FeZrCl6 (P-31c) was studied in HSE06, where its calculated smallest direct gap equals 3.24 eV and its calculated Eg^SOC equals 3.24 eV. Within HSE06, monoclinic Li2BeSiO4 (lithium beryllium silicate) (Pc) is found to have a calculated smallest direct gap of 8.30 eV. Within HSE06, tetragonal Sr2Ca2Bi2O (strontium calcium bismuth oxide) (I4/mmm) is found to have a calculated smallest direct gap of 1.46 eV. Within r²SCAN+U, monoclinic Li4Fe3Cr3Sb2O16 (Cm) is found to have a calculated smallest direct gap of 1.96 eV. Within HSE06, tetragonal Sr3SnO5 (strontium tin oxide) (I4/mcm) is found to have a calculated smallest direct gap of 2.69 eV. Within HSE06, trigonal Ge3Te2Se (P-3m1) is found to have a calculated smallest direct gap of 0.45 eV and a calculated Eg^SOC of 0.30 eV. Within HSE06, chalcopyrite BeSiAs2 is found to have a calculated smallest direct gap of 1.64 eV and a calculated Eg^SOC of 1.54 eV. Within HSE06, ZrGeO4 (I41/a) is found to have a calculated smallest direct gap of 5.93 eV and a calculated Eg^SOC of 5.78 eV. Within HSE06, monoclinic Zn3Ta2O8 (zinc tantalum oxide) (C2/c) is found to have a calculated smallest direct gap of 5.40 eV, a volumetric mass density of 7.09 g/cm3 and an E_compound − E_competing phases of -14 meV/atom. Experiment gives it a band gap of 4.5 eV (powder, UV-Vis diffuse reflectance). tetragonal BiSbOS2 (P4/nmm) was studied in HSE06, where its calculated smallest direct gap equals 0.48 eV. rhombohedral GaSiTe (R-3m) was studied in HSE06, where its calculated smallest direct gap equals 1.62 eV. tetradymite-type Sb2Te2Se was studied in HSE06, where its calculated smallest direct gap equals 0.36 eV. In the lab, Sb2Te2Se (R-3m) shows a band gap of 0.34 eV (296 K, optical transmission). trigonal ordered Cd0.2Zn0.8S (P3m1) was studied in HSE06, where its calculated smallest direct gap equals 2.58 eV and its calculated Eg^SOC equals 2.56 eV. As measured, Cd0.2Zn0.8S (alloy, F-43m) has a band gap of 3.25 eV (film, 190 nm, optical absorption). Within HSE06, monoclinic Ca5MgO6 (calcium magnesium oxide) (C2/m) is found to have a calculated smallest direct gap of 6.03 eV. orthorhombic BaLaCuS3 (barium lanthanum copper sulfide) (Pnma) was studied in HSE06, where its calculated smallest direct gap equals 1.92 eV. monoclinic RbTlSiS3 (C2/m) was studied in HSE06, where its calculated smallest direct gap equals 3.74 eV, its calculated Eg^SOC equals 3.29 eV, its volumetric mass density equals 3.82 g/cm3 and its E_compound − E_competing phases equals -11 meV/atom.